DFT results

Task: estimate the PBEsol result for MgCdZn2O4 (Amm2) (remark: doubtful).
Answer: mean electronic dielectric constant ε∞ 5.096 and zero-frequency electronic refractive index (directional average) 2.257

Q: What does WC give for MnP (Pnma)?
A: The total magnetic moment per atom is 0.64 μB/atom.
Experimentally, it has a saturation moment per atom of 0.645 μB (0 K).

Q: What does LDA give for GaSb (110) (slab thickness = 8.8 Å)?
A: The ionisation energy is 4.65 eV.
In experiments on it, the ionisation energy is 4.91 eV ((110) face).

Q: What does PBEsol give for N substituting for O (site 3 of 4) in Ge3SiO8 (P2/m) (3.12% N)?
A: The total spin moment per cell is 1 μ_B and the maximum site-projected spin moment is 0.529 μ_B.

Q: What does MACE-MPA-0 (machine-learned potential) give for a neutral O monovacancy in MgO (supercell of 54 atoms, under magnesium-rich conditions)?
A: The energy of formation is 1.76 eV.

Q: What does PBE give for the (110) surface of Ni2ZnGa (P4/mmm) (6.1 Å film) (remark: doubtful: it includes the strain energy of another functional's geometry)?
A: The specific surface energy is 1.13 J m⁻².

Task: estimate the PBE result for TiMoN2 (11-20) (P-6m2) (slab thickness = 7.2 Å).
Answer: mean NN distance 2.041 angstrom, slab thickness between the outermost nuclei 5.797 angstrom and minimum nearest-neighbour distance 1.945 angstrom

Q: What does PW91 give for N incorporated on the O sublattice (site 2 of 4) in ordered K2.5Na0.5SbO4 (P2) (12.5% N substitution) (remark: doubtful)?
A: The calculated width of the largest electronic gap close to EF is 0.840 eV.